With HSEsol, we obtain for Li6MnCl8 (Fm-3m) a theoretical Eg of 5.4 eV.
With HSEsol, we obtain for tetragonal LaYAl₂O₆ (I-42m) (1.5 GPa) a theoretical Eg of 5.1 eV.
Calculations on rhombohedral ordered AlP₀.₅As₀.₅ (R3m) ((0001) in-plane biaxial strain of -2%) with LDA yield a theoretical Eg of 1.1 eV.
With rev-vdW-DF2, we obtain for WMoS2Se2 (P3m1) (+2.4% biaxial strain in the (0001) plane, other dimensions held) a theoretical Eg of 0.5 eV. Experimentally, WMoS2Se2 (alloy, P63/mmc) has an optical gap of 1.74 eV (nanostructure, UV-Vis absorbance).